Computed values

formula	space group	case	functional	remark	result	observed
CaAlInO₄	No. 11	-	PBEsol	-	isotropic aggregate VS 3.192 km s⁻¹; θD from elastic constants 464.2 K	-
SrCaAl4Pt2Pb2	Amm2	-	r²SCAN	-	D(E) averaged from about 0.4 eV below to about 0.4 eV above EF 0.320 states/eV per atom; highest Γ-point phonon frequency of the simulation cell 349.0 cm^-1; alloy formation enthalpy from the I4mm parent compounds SrAl₂PtPb and CaAl₂PtPb 4.542 meV/atom	-
Ru₂Pt	No. 139	-	r2SCAN-L	doubtful: it includes the strain energy of another functional's geometry	E_form 0.00 eV atom⁻¹	-
Sr₂MgSb₂	No. 36	-	PBEsol	doubtful	low-frequency dielectric constant 16.3	-
PdAuZn	No. 107	+0.75% biaxial strain in the (001) plane	r2SCAN+SOC	-	D(E) averaged from about 0.2 eV below to about 0.2 eV above EF 0.303 states/eV per atom; Fermi-surface average of vF 8.625 10⁵ m/s	-
CaBi₂SnO₆	No. 146	-0.5% uniaxial strain along [11-20]	r²SCAN	-	low-frequency dielectric constant 37.5	-
VPtGe	No. 11	-	r²SCAN	-	V/N 14.5 A^3/atom	-
Ra₂SrSeS₂	No. 15	-	PBEsol	-	theoretical energy band gap 2.10 eV	-
In₃Ga₂As₅	No. 160	-	r²SCAN	without LO-TO splitting	highest Γ-point phonon frequency 262 cm^-1	In0.6Ga0.4As (alloy, F-43m): highest zone-centre phonon 255 cm⁻¹ (far-infrared reflectivity)
magnesium carbodiimide (MgCN₂)	No. 166	-0.5% uniaxial strain along [0001]	PBEsol	-	V/N 10.8 A^3/atom	-
dhcp palladium	-	-	PET-OMAD-S (machine-learned potential)	-	Voigt–Reuss–Hill shear modulus 31.94 GPa; Young's modulus (Voigt–Reuss–Hill average) 90.94 GPa; energy relative to the face-centred cubic (fcc) structure 14.20 meV/atom; νH 0.424; polycrystalline longitudinal elastic wave velocity vl 4.457 km s⁻¹; isotropic aggregate VS 1.623 km s⁻¹	Pd (Fm-3m): shear modulus 48.1 GPa (293 K), Poisson's ratio 0.39 (polycrystal, 295 K); Pd (fcc, Fm-3m): Young's modulus 117 GPa, longitudinal speed of sound 4540 m/s (293 K), transverse speed of sound 1900 m/s
CoAuCu	No. 156	-	r2SCAN+rVV10	-	V/N 13.6 A^3/atom	-